Computed values

We ran HSE06 hybrid DFT on MnCs$_2$GeCl$_6$ (Fm$\bar{3}$m, No. 225) and found that its redshift of the HSE06 gap E$_g$ upon FM alignment of the moments is 0.62 eV and its HSE06 electronic gap with all magnetic moments aligned parallel is 2.88 eV. When RhVAs (Pnma, No. 62) (double counting: fixed, kelvin: 600) is calculated with PBEsol+DMFT at 600 K with a fixed double counting, the magnetic-ion contribution to the states at the poorer edge of the DMFT gap (0 if there is no gap or a wide band sets it) is 0.0 %. We ran r²SCAN+D4 on GeI$_2$ (P6$_3$mc, No. 186) and found that its mass density is 4.98 g cm⁻³ and its decomposition energy (negative if stable) is -26 meV per atom. When Au$_2$Cu$_3$O$_6$ (C2, No. 5) is calculated with r2SCAN meta-GGA, the modulus of rigidity (G) is 23 GPa and the tensile modulus is 63 GPa. We ran r²SCAN linear response on Fe$_4$BiAc$_3$O$_{12}$ (Pm, No. 6) and found that its magnon band width W$_{mag}$ (linear-response method) is 108 meV, its Curie-Weiss temperature from linear response is -882 K and its spin-wave speed c from linear-response exchange parameters is 38.7 km/s. When cubic WNiSr$_2$O$_6$ (Fm$\bar{3}$m, No. 225) is calculated with r²SCAN+U, the magnetic moment per atom is 0.0 Bohr magnetons per atom. We ran r2SCAN meta-GGA on LaNaO$_2$ (C2/m, No. 12) and found that its formation energy per atom is -2.9 eV/atom. When Sc$_2$CaNa$_2$O$_5$ (Cm, No. 8) is calculated with HSE06 hybrid DFT, the calculated band gap is 5.4 eV. We ran DFT (PBE) on BaSrCu2O4 (I4/mmm) and found that its magnetic moment per atom is 0.0 Bohr magnetons per atom. When NaSbS$_2$ (Fdd2, No. 43) is calculated with HSE06+D3, the cell volume per atom is 22 A^3/atom. Measurements on NaSbS2 (P-1) find a volume of 23.95 Å³/atom (diffraction). When MnTaB (Cmcm, No. 63) is calculated with r2SCAN meta-GGA, the cell volume per atom is 12 A^3/atom. When Mn3FeB4 (Pm) is calculated with r2SCAN meta-GGA, the cell volume per atom is 8 A^3/atom. We ran r2SCAN meta-GGA on Hf$_4$ScN$_5$ (I4/m, No. 87) and found that its mass density is 11.95 g cm⁻³, its energy of cohesion is 7.33 eV/atom and its total DOS at the Fermi energy is 0.27 per eV per atom. When Be$_2$NaKF$_6$ (P2$_1$, No. 4) is calculated with r2SCAN meta-GGA, the magnetic moment per atom is 0.0 Bohr magnetons per atom. We ran r2SCAN meta-GGA on Na5NiO2S (P4/mmm) and found that its mass density is 2.39 g cm⁻³, its decomposition energy (negative if stable) is 19 meV per atom and its energy of cohesion is 3.32 eV/atom. We ran a test of r²SCAN+U's magnetic order (no splitting calculated) on MoNiO$_3$ (R3c, No. 161) and found that its average altermagnetic spin splitting (HSE06) is 0.000 eV.